SnGe (space group Imm2), +1% biaxial strain in the (001) plane by GFN1-xTB (tight binding) => volume 28.4 Å³/atom
LiF (space group Fm-3m), at 5 GPa by GGA-PBE => volume 8.0 Å³/atom; vs measured: LiF (Fm-3m) at ambient pressure: volume = 8.17 Å³/atom (diffraction)
InGa3AlN5 (space group Cm), +1% uniaxial strain along [100] by GGA-PBE => volume 12.4 Å³/atom
Cs4BiNbCl12 (space group R-3m) by GGA-PBE => volume 36.8 Å³/atom
AuInClBr (space group Amm2) by optB88-vdW => volume 25.5 Å³/atom
ferroelectric LiTaO3 (space group R3c) by DFT-LDA => volume 10.2 Å³/atom; vs measured: volume = 10.56 Å³/atom (diffraction)
ordered InP0.6As0.4 (space group R3m), at 6 GPa by PET-MAD-S 1.6 (machine-learned potential) => volume 24.7 Å³/atom
ZrMoS4 (space group P-6m2), -2.4% biaxial strain in the (0001) plane by DFT-LDA => volume 18.0 Å³/atom
α-Cs3Sb2Cl9 (space group P321), at 4 GPa by GGA-PBEsol => volume 27.0 Å³/atom; vs measured: Cs3Sb2Cl9 (P321) at ambient pressure: volume = 33.68 Å³/atom (diffraction)
CdSe (space group Fm-3m) by DFT-LDA => volume 21.5 Å³/atom; vs measured: CdSe (P63mc): volume = 28.05 Å³/atom (diffraction)
Cu2Fe2PAs (space group P4mm) by PET-OMat-S (machine-learned potential) => volume 12.5 Å³/atom
NaTi2CAs (space group P4mm) by MACE-MPA-0 (machine-learned potential) => volume 19.9 Å³/atom
MgAu4S6 (space group R-3m) by PET-MAD-S 1.6 (machine-learned potential) => volume 26.2 Å³/atom
19H-SiC by non-SCC DFTB (tight binding) => volume 10.5 Å³/atom; vs measured: volume = 10.34 Å³/atom (diffraction)
ordered NiGe0.5Si0.5 (space group P21), -2% biaxial strain in the (001) plane by PET-OMat-S (machine-learned potential) => volume 12.3 Å³/atom
ordered Sc0.75Al0.25N (space group R-3m), -1.5% uniaxial strain along [11-20] by PET-OMat-S (machine-learned potential) => volume 10.7 Å³/atom
In3AsSb2 (space group I-4m2) by PET-MAD-S 1.6 (machine-learned potential) => volume 32.7 Å³/atom
akimotoite (MgSiO3) (space group R-3), -1% uniaxial strain along [0001] by PET-OMat-S (machine-learned potential) => volume 9.0 Å³/atom; vs measured: unstrained MgSiO3 (R-3): volume = 8.75 Å³/atom (diffraction)
CsRbO (space group F-43m), -1.5% biaxial strain in the (001) plane by SevenNet-l3i5 (machine-learned potential) => volume 28.7 Å³/atom
4H-Ge (space group P63/mmc), +2% biaxial strain in the (0001) plane by r²SCAN => volume 23.6 Å³/atom; vs measured: unstrained Ge (Fd-3m): volume = 22.64 Å³/atom (298 K, diffraction)
VNbC2 (space group P-6m2), -1% biaxial strain in the (0001) plane by revPBE => volume 10.2 Å³/atom
ilmenite ZnSnO3 by PBE+D3(BJ) => volume 11.8 Å³/atom
AuTe2I (space group Pmma), -3% biaxial strain in the (001) plane by LAK => volume 33.3 Å³/atom; vs measured: unstrained AuTe2I (Pmma): volume = 30.24 Å³/atom (diffraction)
HfZr2NbO8 (space group P-4m2), -0.75% biaxial strain in the (001) plane by GGA-PBE => volume 11.1 Å³/atom